{"compound": "GaP", "space_group": "I4/m", "system": "at 1 gigapascals", "method": "DFT-PBEsol", "remark": "without LO-TO splitting", "highest zone-center phonon frequency [cm⁻¹]": 400, "lab value": "GaP (F-43m) at ambient pressure: highest zone-centre phonon 364.8 cm⁻¹ (far-infrared ellipsometry)"}
{"compound": "CoAsO₄", "space_group": "C2/m", "method": "MACE-MPA-0+D3(BJ) (machine-learned potential)", "remark": "without LO-TO splitting", "highest zone-center phonon frequency [cm⁻¹]": 604}
{"compound": "ScInS₃", "space_group": "Cmc2₁", "method": "PET-OMat-S+D3(BJ) (machine-learned potential)", "remark": "without LO-TO splitting", "highest zone-center phonon frequency [cm⁻¹]": 363}
{"compound": "LiHfIrGe", "space_group": "F-43m", "system": "+3% shear strain between [001] and [110]", "method": "WC", "calculated band gap [eV]": 0.89}
{"compound": "Zn2Ga2Sn2Sb5As", "space_group": "C2", "method": "r²SCAN+SOC", "volume [Å³ per atom]": 29.7}
{"compound": "CoPt₂Ni", "space_group": "P4/mmm", "method": "DFT-PBEsol", "volume [Å³ per atom]": 12.9}
{"compound": "ScBrI2", "space_group": "C2/m", "method": "rVV10", "volume [Å³ per atom]": 35.1}
{"compound": "TaTi₃Si₄", "space_group": "Pm", "method": "DFT-HSE06", "formation energy [eV per atom]": -0.76}
{"compound": "AgAlS₂", "space_group": "R-3m", "method": "RPA@r²SCAN", "formation energy [eV per atom]": -0.99}
{"compound": "Cd₃Zn₂Se₂Te₃", "space_group": "Imm2", "system": "(010) in-plane biaxial strain of +2%", "method": "DFT-HSE06", "longest distance from Te to its first shell of neighbours [Å]": 2.838, "strain normal to the (010) plane [%]": -1.570}
{"compound": "Ca₄ZnO₅", "space_group": "I4", "method": "MACE-MPA-0 (machine-learned potential)", "volume [Å³ per atom]": 13.4}
{"compound": "Mg4ZnS2Te3", "space_group": "Imm2", "method": "optB88-vdW", "calculated band gap [eV]": 1.75}